Simulation summary

PbGe₃ [C2/m] by DFT (PBE) -> K_0 45 GPa
ordered Hf₀.₅Ti₀.₅NbSi₄ [Cm] by SevenNet-0 (machine-learned potential) -> K_0 144 GPa
Hf₂Ti₅N₇ [C2/m], C2/m order with 52% unlike pairs by PET-OMat-S (machine-learned potential) -> K_0 255 GPa
Cu by PW91 -> K_0 139 GPa; vs experiment: bulk modulus = 140 GPa (fcc)
TaWMoP₃ [R3] by SevenNet-0 (machine-learned potential) -> K_0 216 GPa
L12 MnPt₃ by DFT (PBEsol) -> K_0 250 GPa
ordered Ta₀.₅Nb₀.₅P [Imm2] by SevenNet-0 (machine-learned potential) -> K_0 193 GPa
NaCl-type SnS by DFT (PBEsol) -> K_0 62 GPa; vs experiment: SnS (alpha): bulk modulus = 36.6 GPa
magnesioferrite (MgFe₂O₄) by CHGNet 0.3.0 (machine-learned potential) (remark: not the ground state) -> K_0 109 GPa; vs experiment: bulk modulus = 170.5 GPa (spinel, 300 K, powder XRD equation of state)
KBiO₃ [Pm3̄m], on the lattice of KNbO3 by DFT (PBE) -> K_0 197 GPa
Mo3VS8 [Pmm2] by GFN1-xTB (tight binding) (remark: doubtful: it relaxed to a cell whose proportions differ from the given one's by over 8%) -> K_0 48 GPa
ordered Ge₀.₅Si₀.₅O₂ [I4̄] by DFT (PBE) -> K_0 28 GPa
MoNi₂Al [Fm3̄m] by PET-OMat-S (machine-learned potential) -> K_0 191 GPa
GdAuSn [F4̄3m] by MACE-MPA-0 (machine-learned potential) -> K_0 87 GPa
Co₃Ag₃Sn₂ [R3m] by MACE-MPA-0 (machine-learned potential) -> K_0 81 GPa
Se [Pmma] by DFT-LDA -> K_0 67 GPa; vs experiment: Se (hexagonal, P3121): bulk modulus = 7.9 GPa (piston displacement)
PbS [I4/mmm] by r²SCAN+rVV10 -> K_0 61 GPa; vs experiment: PbS (Fm-3m): bulk modulus = 52.9 GPa
B₄P₃N [P4̄3m] by DFT (PBE) -> K_0 186 GPa
FeCoPt [C2/m] by MACE-MPA-0 (machine-learned potential) -> K_0 201 GPa
ScAg₃C [Pm3̄m] by DFT-LDA -> K_0 141 GPa
Mn2CoNi [Pmmm] by MEAM (force field) -> K_0 173 GPa
ordered Cd₀.₂₅Zn₀.₇₅S₀.₇₅Se₀.₂₅ [P3m1] by PET-OMat-S (machine-learned potential) -> K_0 60 GPa
Ca₂Cd₂AlAs [P6̄] by PET-OMat-S (machine-learned potential) -> K_0 45 GPa
In₃PAsSb [Imm2] by revPBE+D3(BJ) -> K_0 55 GPa
Al₃PAsSb [P3m1] by PET-MAD-S 1.6 (machine-learned potential) -> K_0 64 GPa
ordered Si₀.₈₇₅Ge₀.₁₂₅ [P4̄3m] by SevenNet-l3i5 (machine-learned potential) -> K_0 90 GPa
AuNi₂ [Immm] by EAM (force field) -> K_0 129 GPa
VFeSb [F4̄3m] by SevenNet-l3i5 (machine-learned potential) -> K_0 208 GPa
Cd₂BeS₂Se [P3m1] by DFT (PBEsol) -> K_0 62 GPa
RbLi₂CaSe₄ [I4mm] by PET-OMat-S (machine-learned potential) -> K_0 33 GPa
ZnCo₆P₄ [P6̄m2] by PET-OMat-S (machine-learned potential) -> K_0 201 GPa
YCrO₃ [R3c] by SevenNet-0 (machine-learned potential) -> K_0 136 GPa; vs experiment: YCrO3 (Pnma): bulk modulus = 208.4 GPa (synchrotron powder diffraction to 60 GPa)